Calculated properties

Crystal	Symmetry	Functional	Result	observed
Ba<sub>2</sub>BiScO<sub>6</sub>	Fm-3m, no. 225	HSE06 hybrid DFT	calculated smallest direct band-gap energy E<sub>g</sub>,dir 3.69 eV; mass per unit volume 7.11 g/cm³; decomposition energy (negative if stable) -83 meV/atom	-
anti-CdCl2-type caesium oxide	-	HSE06 hybrid DFT	calculated smallest direct band-gap energy E<sub>g</sub>,dir 2.92 eV	smallest direct gap = 2.2 eV (powder, 4.2 K, optical absorption)
SrPbI<sub>4</sub>	P2/c, no. 13	HSE06 hybrid DFT	calculated smallest direct band-gap energy E<sub>g</sub>,dir 3.62 eV	-
NaBa<sub>2</sub>BrO<sub>6</sub>	Fm-3m, no. 225	r2SCAN meta-GGA	calculated smallest direct band-gap energy E<sub>g</sub>,dir 1.51 eV	-
Si<sub>3</sub>As<sub>2</sub>PCl<sub>3</sub>	P31m, no. 157	HSE06 hybrid DFT	calculated smallest direct band-gap energy E<sub>g</sub>,dir 3.57 eV	-
Ag2HgO2	C2/c	HSE06 hybrid DFT	calculated smallest direct band-gap energy E<sub>g</sub>,dir 1.22 eV	-
PbBi<sub>2</sub>Po<sub>2</sub>S<sub>2</sub>	R-3m, no. 166	HSE06 hybrid DFT	calculated smallest direct band-gap energy E<sub>g</sub>,dir 0.48 eV	-
titanium dioxide	P-31m, no. 162	HSE06 hybrid DFT	calculated smallest direct band-gap energy E<sub>g</sub>,dir 3.52 eV	TiO2 (anatase, I41/amd): smallest direct gap = 3.98 eV (experiment quoted from earlier work)
Rb<sub>3</sub>Ta<sub>3</sub>O<sub>6</sub>(BO<sub>3</sub>)<sub>2</sub>	P-62m, no. 189	HSE06 hybrid DFT	calculated smallest direct band-gap energy E<sub>g</sub>,dir 4.37 eV	-
InB<sub>5</sub>O<sub>8</sub>(OH)<sub>2</sub>	C2, no. 5	HSE06 hybrid DFT	calculated smallest direct band-gap energy E<sub>g</sub>,dir 6.75 eV; calculated E<sub>g</sub> (with SOC) 6.65 eV	-
CsSnSb	P6<sub>3</sub>mc, no. 186	r2SCAN+rVV10	calculated smallest direct band-gap energy E<sub>g</sub>,dir 0.50 eV	-
CsNa(IO<sub>3</sub>)<sub>2</sub>	R3, no. 146	HSE06 hybrid DFT	calculated smallest direct band-gap energy E<sub>g</sub>,dir 4.73 eV	-
CaMn2AsP	P21/m	HSE06 hybrid DFT	calculated smallest direct band-gap energy E<sub>g</sub>,dir 0.86 eV	-
CuSi4P3	R3m	HSE06 hybrid DFT	calculated smallest direct band-gap energy E<sub>g</sub>,dir 0.41 eV; mass per unit volume 3.04 g/cm³; decomposition energy (negative if stable) 88 meV/atom	-
HgCdGeTe<sub>4</sub>	I-4, no. 82	HSE06 hybrid DFT	calculated smallest direct band-gap energy E<sub>g</sub>,dir 0.91 eV	-
CsGaTe<sub>2</sub>	I4/mcm, no. 140	HSE06 hybrid DFT	calculated smallest direct band-gap energy E<sub>g</sub>,dir 2.19 eV	-
CaZn2As2	P-3m1	HSE06 hybrid DFT	calculated smallest direct band-gap energy E<sub>g</sub>,dir 1.24 eV; mass per unit volume 5.04 g/cm³	density = 5.06 g/cm³ (CaAl2Si2 type, X-ray density, X-ray diffraction)
YCrS<sub>3</sub>	Pnma, no. 62	HSE06 hybrid DFT	calculated smallest direct band-gap energy E<sub>g</sub>,dir 1.15 eV	-
AsP<sub>7</sub>	Cm, no. 8	HSE06 hybrid DFT	calculated smallest direct band-gap energy E<sub>g</sub>,dir 0.11 eV	-
BiInSe<sub>2</sub>I	R3m, no. 160	HSE06 hybrid DFT	calculated smallest direct band-gap energy E<sub>g</sub>,dir 1.43 eV	-
TlTeO<sub>2</sub>F	Cm, no. 8	HSE06 hybrid DFT	calculated smallest direct band-gap energy E<sub>g</sub>,dir 3.64 eV	-
copper diphosphide	P2<sub>1</sub>/c, no. 14	HSE06 hybrid DFT	calculated smallest direct band-gap energy E<sub>g</sub>,dir 1.56 eV	-
CsCuO	Pnma, no. 62	r2SCAN meta-GGA	calculated smallest direct band-gap energy E<sub>g</sub>,dir 1.34 eV	-
ZnGaSe<sub>2</sub>	P3m1, no. 156	r2SCAN+D4	calculated smallest direct band-gap energy E<sub>g</sub>,dir 1.10 eV	-